DFT results

PW91 predicts that LiZrPt2 (Fm-3m) has a density of electronic states g(E) within roughly 0.2 eV on either side of the Fermi level of 0.490 states/eV per atom and an avg. Fermi velocity vF of 7.313 10⁵ m/s.
r²SCAN predicts that FeNiB2 (P2_1/m) (+1.5% uniaxial strain along [100], other dimensions held) (remark: doubtful: the average over energy may be far from the value at the Fermi level itself, and can even change the other way) has a density of electronic states g(E) within roughly 0.2 eV on either side of the Fermi level of 0.332 states/eV per atom.
vdW-DF2 predicts that Ag2NiSn (P4/nmm) has a density of electronic states g(E) within roughly 0.2 eV on either side of the Fermi level of 0.450 states/eV per atom.
GGA-PBEsol predicts that V2Se5 (I4/mmm) has a density of electronic states g(E) within roughly 0.2 eV on either side of the Fermi level of 0.749 states/eV per atom.
WC gives rock salt vanadium nitride (Fm-3m) a density of electronic states g(E) within roughly 0.2 eV on either side of the Fermi level of 0.838 states/eV per atom and an avg. Fermi velocity vF of 4.354 10⁵ m/s.
GGA-PBEsol gives Ni2SeO (P4/mmm) (at 5 GPa) a density of electronic states g(E) within roughly 0.2 eV on either side of the Fermi level of 0.865 states/eV per atom and an avg. Fermi velocity vF of 4.674 10⁵ m/s.
GGA-PBEsol gives NbTaZr2Si4 (Pmmm) (on the lattice of NbTaV2Si4) a density of electronic states g(E) within roughly 0.2 eV on either side of the Fermi level of 0.456 states/eV per atom.
GGA-PBEsol predicts that SrPbRhO4 (I4mm) has a density of electronic states g(E) within roughly 0.2 eV on either side of the Fermi level of 0.565 states/eV per atom.
GGA-PBE predicts that Zr3Mo2N5 (R-3m) (at 6 GPa) has a density of electronic states g(E) within roughly 0.2 eV on either side of the Fermi level of 0.480 states/eV per atom.
r²SCAN gives GaBC (P-6m2) (on the lattice of AlBC) a density of electronic states g(E) within roughly 0.2 eV on either side of the Fermi level of 0.174 states/eV per atom and an avg. Fermi velocity vF of 10.85 10⁵ m/s.
GFN1-xTB (tight binding) gives Ge5C3 (P3m1) a density of electronic states g(E) within roughly 0.2 eV on either side of the Fermi level of 0.238 states/eV per atom, a modulus of rigidity (Hill average) of 23.71 GPa, an aggregate Young's modulus Y (VRH) of 64.13 GPa, an elastic stiffness c11 of 202.2 GPa, an elastic stiffness c12 of 112.7 GPa and an elastic stiffness c13 of 18.24 GPa.
GGA-PBEsol predicts that HfTi2N3 (P-3m1) (+1.6% biaxial strain in the (11-20) plane) has a density of electronic states g(E) within roughly 0.2 eV on either side of the Fermi level of 0.365 states/eV per atom, a strain energy of 8.972 meV atom⁻¹ and a direction-averaged in-plane stress σip (positive for tension) of 8.869 GPa.
GGA-PBE gives FePtNi6 (Pmm2) a density of electronic states g(E) within roughly 0.2 eV on either side of the Fermi level of 1.241 states/eV per atom, a spin polarization near the Fermi level of -70.94 % and a largest local magnetic moment (spin contribution) of 2.901 Bohr magnetons.
rev-vdW-DF2 predicts that ordered Si0.5Ge2.5C (P3m1) has a density of electronic states g(E) within roughly 0.2 eV on either side of the Fermi level of 0.210 states/eV per atom.
GGA-PBE gives NaLiNb2Se6 (R32) (remark: doubtful) a density of electronic states g(E) within roughly 0.2 eV on either side of the Fermi level of 0.197 states/eV per atom.
WC gives Pt3NiSi4 (Pm) (+3% biaxial strain in the (001) plane) a density of electronic states g(E) within roughly 0.2 eV on either side of the Fermi level of 0.254 states/eV per atom.
GGA-PBEsol predicts that TaNbCN (P-6m2) (+1% biaxial strain in the (0001) plane) has a density of electronic states g(E) within roughly 0.2 eV on either side of the Fermi level of 0.503 states/eV per atom, a strain energy of 4.627 meV atom⁻¹ and a direction-averaged in-plane stress σip (positive for tension) of 7.066 GPa.
RPBE gives CSn5 (P3m1) a density of electronic states g(E) within roughly 0.2 eV on either side of the Fermi level of 0.295 states/eV per atom.
LDA (VWN) gives ordered Ta0.5Nb0.5Mo (P2/m) (+2.4% uniaxial strain along [100]) a density of electronic states g(E) within roughly 0.2 eV on either side of the Fermi level of 0.640 states/eV per atom and an avg. Fermi velocity vF of 6.234 10⁵ m/s.
DFT-LDA predicts that Ta2WRu (P4/mmm) (+1.5% uniaxial strain along [110]) has a density of electronic states g(E) within roughly 0.2 eV on either side of the Fermi level of 0.452 states/eV per atom.
r²SCAN gives molybdenum phosphide (P-6m2) (-2% biaxial strain in the (10-10) plane) a density of electronic states g(E) within roughly 0.2 eV on either side of the Fermi level of 0.380 states/eV per atom, an avg. Fermi velocity vF of 6.335 10⁵ m/s, a strain energy of 18.47 meV atom⁻¹ and a direction-averaged in-plane stress σip (positive for tension) of -10.23 GPa.
DFT-LDA predicts that CuInAsCl (I2_12_12_1) (+2% biaxial strain in the (100) plane) (remark: doubtful) has a density of electronic states g(E) within roughly 0.2 eV on either side of the Fermi level of 0.030 states/eV per atom.
GGA-PBE gives MgAl2CGe (P3m1) (+1.2% uniaxial strain along [0001]) a density of electronic states g(E) within roughly 0.2 eV on either side of the Fermi level of 0.213 states/eV per atom, a strain energy of 0.703 meV atom⁻¹ and a uniaxial stress (tension positive) of 1.088 GPa.
LDA (VWN) gives niobium nitride (P6_3mc) (at 9 GPa) a density of electronic states g(E) within roughly 0.2 eV on either side of the Fermi level of 0.291 states/eV per atom and an avg. Fermi velocity vF of 3.229 10⁵ m/s.
r²SCAN gives Ti2MoCN2 (Imm2) a density of electronic states g(E) within roughly 0.2 eV on either side of the Fermi level of 0.389 states/eV per atom.
r²SCAN predicts that Hf3Ge2 (P4/mbm) (+3.6% uniaxial strain along [110]) has a density of electronic states g(E) within roughly 0.2 eV on either side of the Fermi level of 0.608 states/eV per atom, a strain energy of 14.25 meV atom⁻¹ and a uniaxial stress (tension positive) of 6.483 GPa.
PW91 predicts that tetragonal SRO (I4/mcm) has a density of electronic states g(E) within roughly 0.2 eV on either side of the Fermi level of 0.491 states/eV per atom, a spin polarization near the Fermi level of -23.43 % and a largest local magnetic moment (spin contribution) of 1.085 Bohr magnetons. As measured, SrRuO3 (Pnma) has an ordered moment of 1.4 μB (for Ru, neutron powder diffraction).
vdW-DF2 gives TlVP2Br2 (P-6m2) a density of electronic states g(E) within roughly 0.2 eV on either side of the Fermi level of 0.486 states/eV per atom.
r²SCAN gives nickel monoaluminide (Amm2) (started as Amm2) a density of electronic states g(E) within roughly 0.2 eV on either side of the Fermi level of 0.476 states/eV per atom.
DFT-LDA gives NbNBr (Pmn2_1) (+0.5% uniaxial strain along [100]) a density of electronic states g(E) within roughly 0.2 eV on either side of the Fermi level of 0.461 states/eV per atom.
GGA-PBE predicts that Ni2Pd (P-6m2) has a density of electronic states g(E) within roughly 0.2 eV on either side of the Fermi level of 1.932 states/eV per atom, a spin polarization near the Fermi level of -80.81 % and a largest local magnetic moment (spin contribution) of 0.762 Bohr magnetons.
RPBE predicts that ordered Sn0.125Ge0.625Si0.25 (P3m1) (-1% uniaxial strain along [0001]) has a density of electronic states g(E) within roughly 0.2 eV on either side of the Fermi level of 0.064 states/eV per atom.